Simulation summary

Compound & Symmetry & Case & Method & Remark & Result & lab value \\
\hline
ZrTi₂N₃ & P3̄m1 & neutral missing nitrogen atom (next to 6 Ti), 24 atoms per supercell, pure elements as reference & PET-OMAD-S (machine-learned potential) & - & ΔEf 2.82 eV & - \\
Pt₃PdSi₄ & Pm & neutral palladium-on-silicon antisite defect (site 3 of 4), supercell of 32 atoms & r2SCAN & - & average displacement of first-nearest-neighbor atoms away from the defect site 0.068 angstrom; maximum host-atom displacement 0.312 angstrom & - \\
SnSb₂Se₂Te₂ & R3m & - & r²SCAN+rVV10 & - & volume 29.9 Å³/atom & - \\
Pb₂Si₃C₅ & C2 & (100) face, 3.7 Å thick & HSE06@PBE & - & calculated minimum direct energy gap 1.067 eV & - \\
Ta₃Nb₃V₂N₈ & P3m1 & boron replacing nitrogen (site 7 of 8), 4.17% B doping & PBEsol & - & a-axis length 2.897 angstrom; unit-cell edge length c 22.44 angstrom; mean dopant-site bond length (CN = 6) 2.223 angstrom; relative variation of the volume per atom 0.577 % & - \\
Al₂Te₃ & R3 & neutral missing tellurium atom (site 3 of 4), Al-rich environment, 30 atoms per supercell & LDA & doubtful: it includes the strain energy of another functional's geometry & ΔEf 2.68 eV & - \\
MgCdZn₂S₄ & Cm & - & r2SCAN & - & a-axis length 14.56 angstrom; lattice constant b 3.932 angstrom; unit-cell edge length c 6.859 angstrom; mass density 3.785 g/cc; mean NN distance 2.376 angstrom; β (conventional cell) 117.8 degrees & - \\
AlSb & F-43m & - & r2SCAN & - & G_Hill 32.29 GPa; Young's modulus E in the Hill approximation 81.24 GPa; c11 86.08 GPa; c12 40.88 GPa; c44 41.01 GPa; isotropic Poisson ratio (VRH) 0.258 & shear modulus 32.5 GPa (isotropic average), Young's modulus 79.4 GPa (zincblende, isotropic polycrystal average), C11 89.39 GPa (sphalerite, 300 K, ultrasonic wave propagation), C12 43.41 GPa (zinc blende, 300 K), C44 40.76 GPa (zinc blende, 300 K), Poisson's ratio 0.268 (isotropic average of measured elastic constants) \\